According to HSE06@PBE, zinc selenide (-2% biaxial strain in the (001) plane) has a calculated smallest direct gap of 2.383 eV. In the lab, unstrained ZnSe (zincblende, F-43m) shows a band gap of 2.67 eV. At the PBEsol level, O3 Sb1 Ti1 [P4mm] shows a calculated band gap of 0.00 eV. At the HSE06@PBE level, aluminum niobate [Cmmm] (+2% biaxial strain in the (001) plane, other dimensions held) shows a calculated band gap of 3.37 eV. At the PBE+U level, titanium dioxide [Pca21] (on the lattice of HfO2) shows a calculated smallest direct gap of 2.445 eV. Experiment gives unstrained TiO2 (anatase, I41/amd) a smallest direct gap of 3.5 eV. According to LDA, O9 Re1 W2 [Cmmm] (-0.75% uniaxial strain along [100]) (remark: doubtful) has a density of states within about 0.4 eV of the Fermi level of 0.140 states/eV per atom. According to vdW-DF, Nb1 S3 Se1 Ta1 [P3m1] has a calculated band gap of 0.00 eV. According to LDA, Zn2AsBr [P3m1] (+3% biaxial strain in the (11-20) plane) has a strain normal to the (11-20) plane of -2.065 %. At the LDA level, Ca1 In1 [Pm-3m] shows a calculated band gap of 0.00 eV. According to LDA, Ge2SiN4 [Pm] (-1% uniaxial strain along [010]) has a lattice constant a of 7.864 Å, a lattice constant b of 2.975 Å, a lattice constant c of 7.874 Å, a density of 4.766 g/cm³, a mean distance to the nearest neighbour of 1.769 Å and a shortest distance from Si to its first shell of neighbours of 1.730 Å. According to PBE, Ba1 Nb3 O9 Sr2 [P4/mmm] (+2.4% biaxial strain in the (110) plane) has a volume of 14.1 Å³/atom. According to PBEsol, L12 Ni3Ge (at 8 GPa) has a mean Fermi velocity of 1.664 10⁵ m/s. At the SCAN level, SiC [Pm] shows a density of states within about 0.2 eV of the Fermi level of 0.185 states/eV per atom. At the PBE level, Cr3 Mn1 Se4 [P2/m] shows a density of states within about 0.2 eV of the Fermi level of 0.748 states/eV per atom, a spin polarisation near the Fermi level of -17.17 % and a largest spin moment on one atom of 3.593 μB. According to PBE, an atomically thin sheet of S1 Ta1 Te1 (+1% biaxial strain in its plane) has a mean distance to the nearest neighbour of 2.597 Å, a height between the outermost atoms of 3.305 Å, a shortest distance from Ta to its first shell of neighbours of 2.484 Å and a longest distance from Ta to its first shell of neighbours of 2.484 Å. According to WC, an atomically thin sheet of C1 O2 Sn2 (+3% biaxial strain in its plane) (remark: without LO-TO splitting) has a highest zone-center phonon of 643 cm-1. At the PBEsol level, Cd1 Hf2 Mg1 O6 [R3] shows a volume of 12.1 Å³/atom. According to PET-OMAD-S (machine-learned potential), Pd1 Pt1 Se2 Te2 [Pm] has a shear modulus (Hill average) of 25.03 GPa and a Young's modulus (Hill average) of 67.23 GPa. At the r2SCAN level, Cs4Ge3S3 [Fmm2] shows a volume of 36.9 Å³/atom. At the HSE06@PBE level, cubic double perovskite Sr2CaWO6 (at 8 GPa) shows a calculated smallest direct gap of 4.819 eV. Experiment gives Sr2CaWO6 (double perovskite, P21/c) at ambient pressure a band gap of 3.51 eV (powder, optical gap quoted from earlier work). At the PET-OMAD-S (machine-learned potential) level, Fe1 Li1 P1 [P4/nmm] (+4.5% uniaxial strain along [110]) shows an energy relative to the unstrained cell of 12.32 meV/atom and a uniaxial stress, positive in tension of 6.810 GPa. According to PBE, Ba2 O6 Sn1 Zr1 [P4/mmm] has a lowest optical phonon at the zone centre (negative if imaginary) of 86.91 cm⁻¹. According to PBE, Si4 Ti1 V1 [Amm2] (-3% uniaxial strain along [001]) has a lattice constant a of 3.597 Å, a lattice constant b of 3.514 Å, a lattice constant c of 12.87 Å, a density of 4.313 g/cm³, a mean distance to the nearest neighbour of 2.495 Å and a shortest distance from Si to its first shell of neighbours of 2.405 Å. According to PBE+D3(BJ), Ge2 N8 Si3 Sn1 [Pm] (-2% uniaxial strain along [001]) has a volume of 11.9 Å³/atom. At the optB88-vdW level, 2H-WSe2 [P63/mmc] (+1% uniaxial strain along [1-100]) (remark: doubtful) shows an electron effective mass of 0.48 m_e. At the LDA level, silver tantalate [R-3c] shows a volume of 11.6 Å³/atom. Experiment gives AgTaO3 (R3c) a volume of 12.10 Å³/atom (diffraction). At the PBEsol level, O6 Sc1 Y3 [R3] shows a volume of 13.5 Å³/atom. According to HSE06, RbMg2AsSe [I-4m2] (-1% biaxial strain in the (001) plane) has a calculated smallest direct gap of 1.531 eV. At the PBEsol level, La1 Lu1 O6 Y2 [Pm] (+4.5% shear strain between [001] and [010]) shows a hole mass (harmonic mean over directions) of 1.074 m_e, an energy relative to the unstrained cell of 4.487 meV/atom and a shear stress of 2.324 GPa. At the r2SCAN level, Au1 La1 [Cmcm] (remark: doubtful: it includes the strain energy of another functional's geometry) shows a formation energy of -0.91 eV/atom. According to PBE, Au4Li [R-3m] has a density of states within about 0.2 eV of the Fermi level of 0.285 states/eV per atom. According to HSE06@PBE, Hf1 P2 S6 [Fdd2] (-0.5% biaxial strain in the (001) plane) has a calculated band gap of 3.45 eV. At the MACE-MPA-0 (machine-learned potential) level, orthorhombic calcium bromide (+2.4% biaxial strain in the (100) plane) (remark: without LO-TO splitting) shows a highest zone-center phonon of 189 cm-1.